Calculated properties

Calculations on orthorhombic Ag₂GeTe₂S in Cmc2₁ (pressure: 1 GPa) with B1WC yield a calculated smallest direct gap of 1.005 eV.
Calculations on monoclinic PbZnCu₂O₄ in C2/m with DFT (r2SCAN) yield a formation energy from the elements of -0.9 eV/atom.
With DFT (r2SCAN), we obtain for ScLaInSn in F-43m a D_calc of 6.441 g/cm^3, a ⟨d_NN⟩ of 3.269 Å, an a-axis lattice constant of 7.550 Å and a mean distance between the scandium site and the 8 closest atoms of 3.269 Å.
With AM05, we obtain for triclinic Ca₂Li₂BrCl₅ in P1 an average volume per atom of 24 Å^3/atom.
With GFN1-xTB (tight binding), we obtain for Ga3AlAs3Sb in R3m (+3.6% shear strain between [0001] and [1-100]) a softest optical mode frequency at q = 0 (negative if unstable) of 15.91 cm-1.
With hybrid DFT (HSE06), we obtain for cubic wolfram (W) in Im3̄m (+0.75% [110] uniaxial strain) a calculated band gap E_g of 0.0 eV. Experiment gives unstrained W (Im-3m) a band gap of 0 eV (a metal, no gap).
With DFT-PBEsol, we obtain for tetragonal NiRuZrSi₂ in I4̄m2 a room-temperature resistivity of 19 μΩ cm.
With SevenNet-l3i5 (machine-learned potential), we obtain for orthorhombic Rb₃KBr₂Cl₂F₄ in Amm2 a Voigt–Reuss–Hill shear modulus of 5.25 GPa, a VRH-averaged elastic modulus E of 13.92 GPa, a highest Γ-point phonon frequency of the simulation cell of 327.1 cm-1, a mixing enthalpy with respect to Amm2 KRb₃Cl₄F₄ and Amm2 KRb₃Br₄F₄ of -9.411 meV/atom, a ν_VRH of 0.327 and a longitudinal sound speed in the polycrystalline material of 2.595 km s⁻¹.
Calculations on Sr2ZnO2Cl2 in C2/m with HLE16 yield an average ε_∞ of 2.754 and a zero-frequency electronic refractive index (directional average) of 1.660.
With PET-MAD-S 1.6 (machine-learned potential), we obtain for rhombohedral Ga₄MgP₄S in R3m a formation energy from the elements of -0.7 eV/atom.
Calculations on monoclinic Pb₂Cd₃ZnSr₂Si₂ in C2 with DFT-PBEsol yield a formation energy from the elements of -0.2 eV/atom.
Calculations on orthorhombic CuPtMg₂ in Cmmm (in the Mg₂PtPd lattice) with DFT-PBEsol yield a N(E) within ~0.2 eV of E_F of 0.331 states/eV per atom, an unscreened plasma energy averaged over polarisation directions of 6.872 eV and a ρ × λ (directional average) of 10.04 10⁻¹⁶ Ω m².
Calculations on monoclinic AgCuGe₄P₆ in Cm with MACE-MPA-0 (machine-learned potential) yield an average volume per atom of 20 Å^3/atom.
With r²SCAN+D3(BJ), we obtain for trigonal Pt₂ZrSSe₅ in P3m1 (remark: without LO-TO splitting) a highest-frequency Γ mode without LO–TO splitting of 317 cm-1.
Calculations on rhombohedral VKCl₆ in R3̄ (in the RbVCl₆ lattice) with DFT-PBEsol yield a softest optical mode frequency at q = 0 (negative if unstable) of 36.23 cm-1.
Calculations on tetragonal InHg₂AgTe₄ in I4̄2m with DFT (r2SCAN) yield an a-axis lattice constant of 6.544 Å, a c of 12.99 Å, a D_calc of 6.768 g/cm^3 and a ⟨d_NN⟩ of 2.808 Å.
Calculations on monoclinic calcium metavanadate (CaV₂O₆) in C2/m with DFT-PBEsol yield a formation energy from the elements of -2.7 eV/atom. Experiment gives it a formation enthalpy of -2330 kJ/mol (298 K).
Calculations on hexagonal WRuTiN₃ in P6̄ with DFT-PBEsol (remark: without LO-TO splitting) yield a highest-frequency Γ mode without LO–TO splitting of 686 cm-1.
Calculations on cubic CuIrMo₆ in Pm3̄ with BLYP yield a N(E) within ~0.2 eV of E_F of 1.043 states/eV per atom.
Calculations on rhombohedral Zn₅CdS₆ in R3m with DFT (r2SCAN) yield an a-axis lattice constant of 3.856 Å, a c of 57.20 Å, a D_calc of 4.272 g/cm^3 and a ⟨d_NN⟩ of 2.345 Å.
With rev-vdW-DF2, we obtain for trigonal Ga₃NAs₂ in P3m1 a N(E) within ~0.2 eV of E_F of 0.097 states/eV per atom.
With r²SCAN+D3(BJ), we obtain for In4SOTe4 in Imm2 a conduction-band effective mass of 0.26 m_0.
With BEEF-vdW, we obtain for rhombohedral Sc₂SiS in R3̄m (remark: without LO-TO splitting) a highest-frequency Γ mode without LO–TO splitting of 369 cm-1.
Calculations on orthorhombic Al₂YLa in Amm2 with DFT-PBEsol yield a room-temperature resistivity of 97 μΩ cm.
With DFT-PBEsol, we obtain for NbCo5 in Cmmm an average volume per atom of 11 Å^3/atom.
Calculations on Cs2SeSO5 in P1 with DFT-PBEsol yield a D_calc of 3.549 g/cm^3, a ⟨d_NN⟩ of 1.923 Å, a cell parameter along the b axis of 5.706 Å, a c of 7.713 Å, a mean separation ⟨d⟩ between selenium and its 2 closest neighbors of 1.670 Å and a mean separation ⟨d⟩ between sulfur and its 2 closest neighbors of 1.497 Å.
Calculations on BaSrCuAs2 in Cmc21 with HSE12s+SOC yield a calculated band gap E_g of 0.0 eV.
Calculations on tetragonal Zn₂SeS in P4̄m2 ((3+3) SL) with DD-r²SCANH yield a calculated band gap E_g of 3.2 eV.
Calculations on monoclinic Be₂RbF₅ in C2 with DFT (r2SCAN) yield an average volume per atom of 14 Å^3/atom. In experiments on Be2RbF5 (P1), the volume is 14.31 Å³/atom (diffraction).
Calculations on rhombohedral PbGeSi₃ in R3m with HSEsol yield a N(E) within ~0.2 eV of E_F of 0.089 states/eV per atom.
With DFT-PBEsol, we obtain for tetragonal CuLaCa₂Ba in P4/mmm (remark: without LO-TO splitting) a highest-frequency Γ mode without LO–TO splitting of 194 cm-1.
Calculations on monoclinic scandium sesquiselenide (Sc₂Se₃) in C2/m with r²SCANh yield an average volume per atom of 24 Å^3/atom.